First-principles data

LDA predicts that Mg3Cd2ZnSe6 (Cm) has a shear modulus (Hill average) of 15.51 GPa, a Young's modulus (Hill average) of 42.76 GPa and a Poisson's ratio (Hill average) of 0.378. vdW-DF predicts that CuSnO2 (P4mm) (remark: doubtful: it includes the strain energy of another functional's geometry) has an energy of formation of -0.9 eV/atom. GGA-PBE predicts that the (010) surface of monoclinic HfO2 (P21/c) (10.4 Å film) has a calculated smallest direct gap of 1.801 eV. Experimentally, bulk HfO2 (monoclinic, P21/c) has a smallest direct gap of 5.61 eV (powder, 300 K, diffuse reflectance). revPBE predicts that the (11-20) surface of PbS (P63mc) (6.2 Å film) has a surface energy of 0.4 J/m2. r²SCAN predicts that Ge3C (C2/m) has a lattice constant a of 7.319 Å, a lattice constant b of 7.342 Å, a lattice constant c of 6.138 Å and a β of the conventional cell of 125.4 °. HSE predicts that the YScInN3(110) surface (I4mm) (film thickness 9.5 Å) has an electron affinity of 2.7 eV. r²SCAN predicts that the PbSnSSe(11-20) surface (P3m1) (film thickness 6.2 Å) has an ionization energy of 4.9 eV. GGA-PBEsol gives the (100) surface of Hf2TiN3 (C2/m) (19.9 Å film) a calculated band gap of 0.0 eV. PET-MAD-S 1.6 (machine-learned potential) predicts that a neutral Al vacancy in Ga3AlN2As2 (Cmm2) (32-atom cell, from the pure elements) has a defect formation energy of 2.7 eV. r2SCAN+rVV10 predicts that the InAl3AsBi3(010) surface (Cm) (film thickness 11.1 Å) has an ionization energy of 4.6 eV. GGA-PBEsol gives the ordered ZnSe0.2Te0.8(100) surface (Imm2) (film thickness 8.5 Å) a surface energy of 0.3 J/m2. GGA-PBE predicts that the AgCuAs2S2(100) surface (Pmn2_1) (film thickness 5.8 Å) has a mean distance to the nearest neighbour of 2.271 Å, a distance between the film's outermost nuclei of 4.345 Å and a shortest distance between two atoms of 2.187 Å. PBEsol0 predicts that the point defect Hf(Ti) in half-Heusler TiPtSn (F-43m) (site fraction 1/8) has a calculated widest gap near the Fermi level of 2.037 eV and a calculated gap between filled and empty levels of 2.037 eV. GGA-PBE predicts that a film, in (11-20) orientation, of ordered Cs0.5Rb0.5I (~11 Å thick ({110} of the parent cubic lattice), outermost Rb replaced by K) has a mean distance to the nearest neighbour of 3.607 Å, a height between the outermost atoms of 8.067 Å and a distance from a replaced site to the nearest atom of the rest of the film of 3.464 Å. EAM (force field) predicts that Fe3Ni2 (C2/m) (remark: without LO-TO splitting) has a top optical phonon of 426 cm-1. r2SCAN+rVV10 gives the FeCoB(110) surface (Fmmm) (film thickness 7.1 Å) (remark: doubtful: it includes the strain energy of another functional's geometry) a surface energy of 2.9 J/m2. MACE-MPA-0 (machine-learned potential) gives Ga substituting for Cd in CdIn2O4 (I41/amd) (1 in 4) a substitution energy of -0.7 eV. GGA-PBE gives the point defect Ge(Si) in TiTaSi2 (Immm) (site fraction 1/16) a lattice constant a of 3.579 Å, a lattice constant b of 4.556 Å, a lattice constant c of 7.536 Å, a mean distance from the doped site to its 12 nearest neighbours of 2.860 Å and a change in volume per atom of 0.583 %. r²SCAN predicts that the point defect Va(Se)^× (next to 2 Mo and 1 Ta) in a sheet of TaMoSe4 (36-atom simulation cell, with respect to the elemental phases) (remark: doubtful: it includes the strain energy of another functional's geometry) has a defect formation energy of 2.6 eV. PBE+D3(BJ) predicts that MgCu2 Laves phase has a density of states within about 0.4 eV of the Fermi level of 0.379 states/eV per atom. PBE+D2 predicts that ZrSiO4 (F-43m) (remark: doubtful: it includes the strain energy of another functional's geometry) has an energy of formation of -3.0 eV/atom. In the lab, ZrSiO4 (zircon, I41/amd) shows a formation enthalpy of -2023.8 kJ/mol, or -3.4959 eV/atom (298 K). LDA predicts that the VMoN2(11-20) surface (P-6m2) (film thickness 7.1 Å) (remark: doubtful: it includes the strain energy of another functional's geometry) has a surface energy of 3.2 J/m2. GGA-PBEsol predicts that the FeMnSSe(11-20) surface (R3m) (film thickness 7.0 Å) (remark: doubtful) has a mean distance to the nearest neighbour of 2.270 Å, a distance between the film's outermost nuclei of 6.000 Å and a shortest distance between two atoms of 2.149 Å. PBE+D3(BJ) predicts that a sheet of ZrMo3Se3Te5 (Pm) (2 layers) has a density of states within about 0.2 eV of the Fermi level of 0.441 states/eV per atom.